formula  space group  functional  remark  computed band gap [eV]  measured
AsN$_{2}$Se$_{2}$  C2/m, monoclinic  r²SCAN+rVV10  -  0.00  -
BiSnIrO$_{6}$  P$\bar{3}$1c, trigonal  HSE06  -  0.41  -
BaLaCuTeSe$_{2}$  Pnma, orthorhombic  r²SCAN+rVV10  -  1.03  -
BaSrNiO$_{4}$  I4mm, tetragonal  HSE06  -  0.00  -
AmI2·2H2O  C2/c  HSE06  -  2.46  -
Na$_{2}$InNpCl$_{6}$  R3, rhombohedral  HSE06  -  3.76  -
ZrTi$_{2}$Fe$_{4}$As$_{4}$  Pm, monoclinic  HSE06  -  0.00  -
C$_{6}$H$_{6}$KNaO$_{7}$  P$\bar{1}$, triclinic  HSE06  -  6.50  -
SrRhSbO6  P312  HSE06  -  1.40  -
Tl$_{2}$PuI$_{4}$Br$_{2}$  C2/m, monoclinic  HSE06  -  1.38  -
BaSi2O5  C2/c  HSE06  -  6.57  -
ordered Sc$_{2}$Sn$_{0.5}$Si$_{0.5}$C  P$\bar{6}$m2, hexagonal  r2SCAN  -  0.00  -
Ce2Ru2Sn  Cmmm  HSE06  -  0.00  -
Al$_{2}$SeO$_{6}$  Pnnm, orthorhombic  HSE06  -  4.82  -
CsBa$_{2}$I$_{5}$  Immm, orthorhombic  HSE06  -  4.07  -
ZrCoBC  P4/nmm, tetragonal  r2SCAN  -  0.00  -
NaMnCl4  C2/c  HSE06  -  2.50  -
La$_{12}$YCo$_{7}$  R$\bar{3}$, rhombohedral  r2SCAN  -  0.00  -
Nd$_{2}$CuScS$_{5}$  Cmc2$_{1}$, orthorhombic  HSE06  4f levels left out  0.95  -
ordered Cs$_{0.5}$Rb$_{0.5}$AlBr$_{4}$  R$\bar{3}$, rhombohedral  HSE06  -  5.69  -
Ca3Sn2  P4/mbm  r2SCAN  -  0.00  -
Gd2CuO4  Cmce  HSE06  -  2.63  Gd2CuO4 (I4/mmm): optical gap = 1.36 eV
ScTe$_{2}$  Cmcm, orthorhombic  HSE06  -  0.00  -
SrMo4O12  Im-3m  HSE06  -  0.00  -
La$_{3}$(TeO$_{6}$)(BO$_{3}$)  P6$_{3}$, hexagonal  HSE06  -  5.50  -
C$_{22}$H$_{18}$CuN$_{2}$O$_{18}$Yb$_{2}$  P$\bar{1}$, triclinic  HSE06  -  3.89  -
beta-triniobium octabromide  -  HSE06  -  1.16  optical gap = 0.37 eV (layer-dimerized low-temperature phase, single crystal, FTIR transmission spectroscopy)
Zr4TiNi  P4/mcc  r2SCAN  -  0.00  -
La$_{2}$FePt$_{3}$Si$_{4}$  P$\bar{4}$m2, tetragonal  r2SCAN  -  0.00  -
TiAuGaAl  Pmmm, orthorhombic  r2SCAN  -  0.00  -
alpha-FASI  Amm2, orthorhombic  HSE06  -  1.06  -
silicon monoarsenide  R$\bar{3}$m, rhombohedral  HSE06  -  1.07  SiAs (C2/m): band gap = 1.45 eV (powder, diffuse reflectance)